formula  space group  case  expt.  method  theoretical bandgap energy [eV]
anticotunnite lithium oxide  -  -1% uniaxial strain along [010]  unstrained Li2O (Fm-3m): band gap = 8.0 eV (single crystal)  HSE06  7.61
orthorhombic GePb<sub>3</sub>C<sub>3</sub>Sn  Pmm2  -  -  HSE06  0.00
1T-HfS2  P-3m1  -0.75% biaxial strain in the (0001) plane  unstrained HfS2 (1T layered, P-3m1): band gap = 2.0 eV  GW (G₀W₀@r²SCAN)  2.12
orthorhombic Pb<sub>2</sub>CdSeTe<sub>2</sub>  Imm2  -  -  HSE06  0.19
rhombohedral CoSi (cobalt monosilicide)  R-3m  -  -  HSE12s  0.00
BeZn2Te3  P3m1  at 0.5 GPa  -  HSEsol  2.62
trigonal cesium lithium tin fluoride CsLiSnF<sub>6</sub>  P312  -  -  HSE06  7.79
rhombohedral Ga<sub>3</sub>BP<sub>4</sub>  R3m  -1% uniaxial strain along [0001]  -  HSE06  1.54
tetragonal silicon disulfide  I-42d  -4.5% uniaxial strain along [001], other dimensions held  -  r2SCAN  3.44
tetragonal AgHg<sub>2</sub>BSe<sub>4</sub>  I-4  -0.8% biaxial strain in the (001) plane  -  rVV10  0.00
rhombohedral intermetallic LaNiCu<sub>2</sub>  R-3m  -  -  SCAN  0.00
h-magnesium oxide  -  -  MgO (phase not stated): band gap = 7.8 eV (bulk value, approximate)  r²SCAN0  6.19